DFT results

Pb₄SSe₃ (Pmmm) | r2SCAN | enthalpy of formation: -0.68 eV/atom
TiSnS₄ (I4̄m2) | PBEsol | enthalpy of formation: -0.70 eV/atom
CuBi (R3̄m) | PBEsol | enthalpy of formation: 0.23 eV/atom
NaMgF3 (Pm-3m) | PBE | enthalpy of formation: -3.13 eV/atom [observed: NaMgF3 (Pnma): formation enthalpy = -1716 kJ/mol (298 K)]
CdZnSe2 (R3m) | PBE | enthalpy of formation: -0.65 eV/atom
TiMoB₄ (Pmmm) | MACE-MPA-0 (machine-learned potential) | enthalpy of formation: -0.72 eV/atom
Ag₆MnO₄ (P6₃mc) | r2SCAN (remark: doubtful: it includes the strain energy of another functional's geometry) | enthalpy of formation: -0.39 eV/atom
AlBNSb (P3m1) | LDA (remark: doubtful: it includes the strain energy of another functional's geometry) | enthalpy of formation: 0.13 eV/atom
TaWC₂ (C2/m) | LDA (remark: doubtful: it includes the strain energy of another functional's geometry) | enthalpy of formation: -0.25 eV/atom
Ga₂AlPSb₂ (P3m1) | PET-OMat-S (machine-learned potential) | enthalpy of formation: -0.18 eV/atom
ThOs₂Ge₂ (I4/mmm) | LDA | enthalpy of formation: -0.47 eV/atom
Zr2Sn2Te3Se5, sheet | PET-OMat-S (machine-learned potential) | enthalpy of formation: -0.67 eV/atom
CsNiAs₂Te₇ (C2) | PBE | enthalpy of formation: -0.12 eV/atom
BaAl₂SnO₆ (R32) | MACE-MPA-0+D3(BJ) (machine-learned potential) | enthalpy of formation: -2.54 eV/atom
Ca₃SSe₂ (P6̄m2), ordered P6̄m2 structure with 25% unlike-atom pairs | RPBE (remark: doubtful: it includes the strain energy of another functional's geometry) | enthalpy of formation: -1.92 eV/atom
ScB₂N₃ (C2/m) | r2SCAN (remark: doubtful: it includes the strain energy of another functional's geometry) | enthalpy of formation: -1.09 eV/atom
NiPtAgAl (P4mm) | SevenNet-l3i5 (machine-learned potential) (remark: doubtful: it relaxed to a cell whose proportions differ from the given one's by over 8%) | enthalpy of formation: -0.18 eV/atom
PbBiSbTe4 (I-4m2) | r2SCAN | enthalpy of formation: -0.16 eV/atom
Sc2GeSiO7 (Cm) | PBE | enthalpy of formation: -2.85 eV/atom
Sr2ZrSnO6 (Fm-3m) | r2SCAN | enthalpy of formation: -3.06 eV/atom
HfZr4C2N3 (R-3m) | TPSS (remark: doubtful: it includes the strain energy of another functional's geometry) | enthalpy of formation: -1.57 eV/atom
Hg2Sb2Te5 (P-3m1) | r2SCAN+rVV10 (remark: doubtful: it includes the strain energy of another functional's geometry) | enthalpy of formation: -0.10 eV/atom
SnPb₂C₃ (Imm2) | r2SCAN (remark: doubtful: it includes the strain energy of another functional's geometry) | enthalpy of formation: 1.13 eV/atom
NbW₅IrPt (Pmm2) | revPBE (remark: doubtful: it includes the strain energy of another functional's geometry) | enthalpy of formation: -0.06 eV/atom